Calculated properties

DFT (r2SCAN) predicts that BaWF6 (Fm-3m) (+1% uniaxial strain along [001]) (remark: without LO-TO splitting) has a highest zone-center phonon frequency of 628 cm-1.
DFT (PBEsol) predicts that Cs2MgPbS4 (I-42m, no. 121) has a static dielectric constant of 8.5.
Experimentally, unstrained BaCu4As2 (R-3m) has a volume of 18.09 Å³/atom (diffraction). DFT (PBEsol) gives BaCu4As2 (Cmmm, no. 65) (ε_biax = -1.2% in the (100) plane) a volume of 17.4 Å³/atom.
DFT (r2SCAN) gives Hf2V3Co (R-3m, no. 166) (uniaxial ε_[11-20] = +2%, ε_⊥ = 0) a mean distance to the nearest neighbour of 2.676 Å, a shortest distance from V to its first shell of neighbours of 2.530 Å and a longest distance from V to its first shell of neighbours of 2.599 Å.
hybrid DFT (HSE06) gives NbPd4 (I4/m, no. 87) a theoretical band gap of 0.00 eV.
DFT (r2SCAN) predicts that SrCd2Sn2 (I4/mmm) (on the lattice of SrCd2Ge2) has a theoretical band gap of 0.00 eV.
hybrid DFT (HSE06) predicts that WVC2 (P31m, no. 157) has a lowest optical phonon at the zone centre (negative if imaginary) of 117.9 cm⁻¹.
rev-vdW-DF2 gives Si2GeSn (Pmm2, no. 25) a density of states within about 0.2 eV of the Fermi level of 0.103 states/eV per atom.
OFR2 gives SrPtH4 (Immm, no. 71) a volume of 11.9 Å³/atom.
BEEF-vdW predicts that Ti3Ru (P4/mmm, no. 123) has a formation energy of -0.36 eV/atom.
DFT (r2SCAN) gives Ca2ScS3 (P-3m1, no. 164) (with the lattice vectors of Ca2YS3) (remark: without LO-TO splitting) a highest zone-center phonon frequency of 296 cm-1.
When BaMn2Bi2 (ThCr2Si2-type, I4/mmm) at ambient pressure is measured, the ordered moment is 3.83 μB (single crystal, for Mn, 4 K, single-crystal neutron diffraction). DFT (r2SCAN) predicts that BaMn2Bi2 (I4/mmm, no. 139) (P = 1 GPa) has a largest spin moment on one atom of 4.352 μB.
DFT (PBEsol) gives AuInI4 (I-4, no. 82) a bulk modulus of 8 GPa.
DFT (PBEsol) gives Sc4PdNi2Cu (R-3m, no. 166) (applied [0001]–[1-100] shear of +3%) a lowest optical phonon at the zone centre (negative if imaginary) of 71.05 cm⁻¹.
DFT (PBEsol) predicts that AgMg2GaS4 (I-42m, no. 121) has a bulk modulus of 64 GPa.
hybrid DFT (HSE06) predicts that Cd2GaBiO6 (R3, no. 146) (with the lattice vectors of Cd2AlBiO6) has a theoretical smallest direct gap of 1.837 eV.
rigid-ion Morse (force field) gives Ba4Zr3O10 (I4/mmm, no. 139) a shear modulus (Hill average) of 73.86 GPa, a Young's modulus (Hill average) of 188.8 GPa, an elastic constant C11 of 324.0 GPa, an elastic constant C12 of 68.05 GPa, an elastic constant C13 of 60.59 GPa and an elastic constant C33 of 258.7 GPa.
DFT (LDA) gives HfAgZn2 (Fm-3m) a density of states within about 0.2 eV of the Fermi level of 0.448 states/eV per atom, a mean Fermi velocity of 5.239 10⁵ m/s, a shear modulus (Hill average) of 42.91 GPa, a Young's modulus (Hill average) of 116.4 GPa, an elastic constant C11 of 158.4 GPa and an elastic constant C12 of 123.8 GPa.
DFT (r2SCAN) predicts that Ga4P3As (P3m1) (-1% biaxial strain in the (11-20) plane) has a lowest optical phonon at the zone centre (negative if imaginary) of 57.98 cm⁻¹.
HSE06+D3(BJ) predicts that Re2MoS5Te (P3m1, no. 156) has a net magnetic moment of 0.14 μB/atom.
DFT (PBEsol) predicts that ZrNbGe (P4/nmm, no. 129) has a density of states within about 0.4 eV of the Fermi level of 0.523 states/eV per atom and a highest zone-centre vibration of the computed cell of 288.2 cm⁻¹.
vdW-DF-cx gives Y2BC3 (Imm2, no. 44) a density of states within about 0.4 eV of the Fermi level of 0.255 states/eV per atom.
PET-OMat-S (machine-learned potential) gives MnCo (Pmma, no. 51) a lowest optical phonon at the zone centre (negative if imaginary) of 161.6 cm⁻¹.
DFT (PBEsol) predicts that AgTaCl6 (R-3, no. 148) (ε_biax = +0.75% in the (0001) plane) has an energy relative to the unstrained cell of 0.230 meV/atom and a mean in-plane stress, positive in tension of 0.196 GPa.
hybrid DFT (HSE06) gives ε-dititanium nitride (uniaxial ε_[110] = +1.5%, ε_⊥ = 0) (remark: without LO-TO splitting) a highest zone-center phonon frequency of 653 cm-1.
PET-OMAD-S (machine-learned potential) gives CaRu2BGe2 (P4/mmm) an elastic constant C44 of 56.22 GPa, a Poisson's ratio (Hill average) of 0.237, a longitudinal speed of sound in a polycrystal of 6.033 km/s, a transverse speed of sound in a polycrystal of 3.542 km/s and an elastic Debye temperature of 468.9 K.
DFT (LDA) predicts that NbPd2 (Immm, no. 71) has a density of states within about 0.2 eV of the Fermi level of 0.591 states/eV per atom and a mean Fermi velocity of 5.753 10⁵ m/s.
r2SCAN+SOC gives AuSe2 (P63/mmc, no. 194) a density of states within about 0.2 eV of the Fermi level of 0.559 states/eV per atom.
DD-RSH-CAM predicts that In2AlP2As (Cm, no. 8) (P = 1 GPa) has a theoretical smallest direct gap of 1.754 eV.
DFT (r2SCAN) gives zincblende gallium nitride (under uniaxial strain of -3% in the [111] direction) an energy relative to the unstrained cell of 12.52 meV/atom and a uniaxial stress, positive in tension of -11.47 GPa.
In experiments on unstrained CuSeO3 (phase not stated), the band gap is 3.9 eV. vdW-DF-cx predicts that copper selenite (P-1, no. 2) (with the lattice vectors of AgSeO3) has a theoretical band gap of 0.00 eV.
evGW@r2SCAN predicts that CsRbLi4BiSb (Pmm2) (at 8 GPa) has a theoretical band gap of 2.19 eV.